We ran optB88-vdW on ordered Na₀.₅Li₁.₅BeTeS [No. 8] (remark: doubtful: it includes the strain energy of another functional's geometry) and found that its E_form is -1.02 eV/atom.

When MoIr [No. 123] is calculated with r2SCAN, the volume per atom is 14.8 Å³ per atom. Experimentally, MoIr (Pmma) has a volume of 14.64 Å³/atom (diffraction).

We ran r2SCAN on pyrochlore calcium pyrotantalate (-4.5% uniaxial strain along [111]) and found that its lattice parameter a is 10.35 Å, its mass per unit volume is 6.651 g/cm^3, its mean nearest-neighbour (NN) spacing is 2.028 Å, its shortest bond length from O to its first coordination sphere is 1.931 Å, its longest O bond length in the first coordination shell is 2.254 Å and its strain averaged over the two transverse directions is 1.031 %. In experiments on unstrained Ca2Ta2O7 (pyrochlore, Fd-3m), a = 10.42 Å.

We ran vdW-DF3-opt1 on CaLaCoCu [No. 38] (on the lattice of CaLaIrCu) and found that its density of states N(E) averaged over approximately EF ± 0.2 eV is 0.786 states/eV per atom and its mean Fermi speed is 2.903 10⁵ m/s.

When IrTeCl [P3m1] is calculated with r²SCAN+D3(BJ), the calculated Eg^dir is 1.724 eV.

When MoIr₅ [No. 65] is calculated with GAM, the Debye characteristic temperature from elastic data is 451.5 K.

We ran rVV10 on Cu2TeI6 [R-3] and found that its calculated band-gap energy is 0.85 eV.

When CsBi₂F₇ [No. 65] (+0.75% uniaxial strain along [001]) is calculated with PET-MAD-S 1.6 (machine-learned potential), the wavenumber of the lowest-lying optical phonon at the Brillouin zone centre (negative if imaginary) is -32.08 1/cm.

We ran HSE06 on YPd2Al [R-3m] (remark: doubtful: it includes the strain energy of another functional's geometry) and found that its E_form is -1.07 eV/atom.

We ran PBEsol+SOC on Co₂ZnSn [No. 225] and found that its net spin moment is 0.10 Bohr magnetons per atom.

We ran r²SCAN+D4 on magnesium telluride [No. 166] and found that its calculated band-gap energy is 2.60 eV. In experiments on MgTe (F-43m), the band gap is 3.5 eV (quoted in the Experimental column of Table 1).

We ran PET-OMat-S (machine-learned potential) on GaAl₆P₇ [No. 119] and found that its wavenumber of the lowest-lying optical phonon at the Brillouin zone centre (negative if imaginary) is 71.77 1/cm, its average κL at 300 K is 43.55 W/(m K), its basal-plane (⊥ c) lattice thermal conductivity at T = 300 K is 52.95 W/(m K) and its average κL at 300 K (isotopically pure) is 43.97 W/(m K).

We ran PBEsol+D3(BJ) on gold(III) fluoride [No. 182] and found that its calculated band-gap energy is 0.00 eV.

When TaNiRhZn [No. 119] is calculated with LDA, the volume per atom is 13.2 Å³ per atom.

When BaCuSn [No. 187] is calculated with HSE06, the Debye characteristic temperature from elastic data is 159.9 K.

When Sc₂GeTe [No. 194] (+3.6% uniaxial strain along [11-20], other dimensions held) is calculated with PBEsol, the wavenumber of the lowest-lying optical phonon at the Brillouin zone centre (negative if imaginary) is 74.23 1/cm.

When A15 Nb₃Au (-0.5% biaxial strain in the (110) plane) is calculated with PET-MAD-S 1.6 (machine-learned potential), the wavenumber of the lowest-lying optical phonon at the Brillouin zone centre (negative if imaginary) is 47.41 1/cm.

When ordered Sn₀.₅Si₀.₅SSe [No. 5] is calculated with r2SCAN, the incompressibility is 20 GPa.

We ran PBEsol on PbCoCu2O4 [P4/mmm] and found that its wavenumber of the lowest-lying optical phonon at the Brillouin zone centre (negative if imaginary) is 31.68 1/cm.

When rock-salt ZrN [Fm-3m] (+1.5% biaxial strain in the (111) plane) is calculated with r2SCAN, the basal-plane resistivity scaling figure of merit (ρ0λ) is 6.825 10⁻¹⁶ Ω m², the c-axis resistivity–mean free path product is 6.880 10⁻¹⁶ Ω m², the E(ε) − E(0) is 7.197 meV atom⁻¹ and the average of the two in-plane principal stresses (tension taken as positive) is 6.375 GPa.

When Hf₂Zr₂CN₃ [No. 25] (on the lattice of Hf2Ti2CN3) is calculated with PBEsol, the room-temperature resistivity is 8.6 uOhm cm.

We ran PBEsol on ordered Rb₀.₅K₀.₅Se₃At [No. 146] and found that its volume per atom is 44.3 Å³ per atom.

We ran non-SCC DFTB (tight binding) on beta-cristobalite silica [No. 122] (+1.5% biaxial strain in the (100) plane) and found that its volume per atom is 14.5 Å³ per atom. Experiment gives unstrained SiO2 (P3121) a volume of 12.58 Å³/atom (diffraction).

When LuZrTi₂P₂ [No. 107] (-0.75% biaxial strain in the (001) plane) is calculated with r2SCAN, the lattice strain Δd/d0 of the (001) planes is 0.422 %.